Compound  Space group  System  Theory  Remark  Result  measured
Ti2C  Fd-3m  B substituting for C, 25% B  r2SCAN  -  density of states within about 0.4 eV of the Fermi level 0.566 states/eV per atom  -
Y2O2Se  I4/mmm  -  PBE  -  highest zone-centre vibration of the computed cell 607.2 cm⁻¹  -
Y₂Sc₂InN₅(100) surface  C2/m  4.8 Å thick film  PBE  -  mean distance to the nearest neighbour 2.091 Å; distance between the film's outermost nuclei 3.646 Å; shortest distance between two atoms 2.025 Å  -
B1 sodium bromide  -  -  PBE+D4  -  volume 26.2 Å³ per atom  volume 26.64 Å³/atom (diffraction)
Pt2Mo-type VNi₂  Immm  -  LDA  -  formation energy -0.29 eV per atom  -
ZrHf3O8  P2/m  -  r2SCAN  -  lattice constant a 4.845 Å; lattice constant b 3.229 Å; lattice constant c 9.694 Å  -
VTiMo₂N₄  P-3m1  -  PBEsol  -  lattice constant a 2.817 Å; lattice constant c 10.93 Å  -
CdZnSe2  P3m1  (11-20) surface, 8.4 Å film  LDA  -  ionization potential 5.87 eV  -
corundum-type cobalt sesquioxide  -  -  PBE  -  formation energy -1.04 eV per atom  -
tetragonal silicon(IV) sulfide(110) surface  -  11.7 Å thick film  LDA  -  ionization potential 6.89 eV  -
PtNi₃Al₄  P4/mmm  neutral antisite platinum on the aluminum sublattice (Pt_{Al}) (13-fold site), pure-element reservoirs, 32-atom supercell  PET-OMat-S (machine-learned potential)  -  formation energy 0.71 eV  -
RuFeCTe  Pmn21  sheet, 2 layers  PBE+D3(BJ)  -  net magnetic moment 0.36 μB per atom  -
Ge2SnSiO8  P1  -  HSE03  doubtful: it includes the strain energy of another functional's geometry  energy of mixing from GeSiO4 and GeSnO4 in the C2 structure -3.951 meV/atom  -
In2NSb  P-4m2  -  PBEsol  -  lattice constant a 3.818 Å; lattice constant c 6.486 Å  -
In₂GaAs₃  P3m1  -  PBE  -  lattice constant a 4.272 Å; lattice constant c 10.48 Å; density 5.255 g/cm³; mean distance to the nearest neighbour 2.583 Å; shortest distance between two atoms 2.497 Å  -
L10 NiPt(110) surface  P4/mmm  3.8 Å thick film  LDA (VWN)  -  net magnetic moment 0.58 μB per atom  -
L10 PtZn(110) surface  -  12.2 Å thick film  PBE  -  work function 4.69 eV  -
Zn3SeTe2  Imm2  (100) surface, 4.2 Å film  MACE-MPA-0 (machine-learned potential)  -  surface energy 0.18 J/m²  -
Ca₂ZnN₂  I4/mmm  -  r2SCAN  -  hole mass (harmonic mean over directions) 0.796 m_e  -
Co  -  (10-10) film, about 11 Å thick, with Rh for the outermost Co  PBEsol  -  work function 4.97 eV  -
Fe₆SSe₅  Pm  -  rev-vdW-DF2  -  lattice constant a 6.506 Å; lattice constant b 3.638 Å; lattice constant c 9.040 Å; density 5.921 g/cm³; mean distance to the nearest neighbour 2.249 Å; β of the conventional cell 92.69 °  -
anatase TiO2  I41/amd  (110) surface, 6.7 Å film  WC  doubtful: it includes the strain energy of another functional's geometry  surface energy 1.34 J/m²  TiO2 (anatase, I41/amd): mean surface energy 0.74 J/m² (anhydrous surface)
Ti3WCN  Imm2  neutral H interstitial, 30-atom cell, from the pure elements  LDA  doubtful: it includes the strain energy of another functional's geometry  formation energy -1.02 eV  -
SrAgNiAs₂  I-4m2  -  r2SCAN  doubtful: it includes the strain energy of another functional's geometry  formation energy -0.51 eV per atom  -
2H delafossite copper indium oxide(11-20) surface  -  5.0 Å thick film  PBEsol  -  electron affinity 4.35 eV  -
ordered Sn₀.₂Ge₀.₈Se₀.₂Te₀.₈(11-20) surface  R3m  8.4 Å thick film  HSE06  -  ionization potential 4.86 eV  -
ScGe₂SbSe₅  P3m1  free-standing 2D crystal, 1L  rev-vdW-DF2  -  computed band gap 0.77 eV  -
ordered InP₀.₅As₀.₅  Pm  neutral antisite indium on the phosphorus sublattice (In_{P}) (site 3 of 3), pure-element reservoirs, 24-atom supercell  PBE+D3(BJ)  doubtful: it includes the strain energy of another functional's geometry  formation energy 2.21 eV  -
bct indium metal(100) surface  -  7.7 Å thick film  PET-OMat-S (machine-learned potential)  doubtful  surface energy 0.36 J/m²  In (I4/mmm): mean surface energy 0.63 J/m² (generally measured just below the melting point)
iron disulphide  -  slab cut parallel to the (001) plane, ca. 8 Å thick, outermost sulfur exchanged for selenium  PBE  -  ionization potential 4.35 eV  -
thallium gallium ditelluride(100) surface  I4/mcm  8.4 Å thick film  LDA  -  electron affinity 4.83 eV  -
ordered PbSn₂Se₁.₅Te₁.₅(110) surface  P2/m  7.6 Å thick film  PBEsol  -  surface energy 0.38 J/m²  -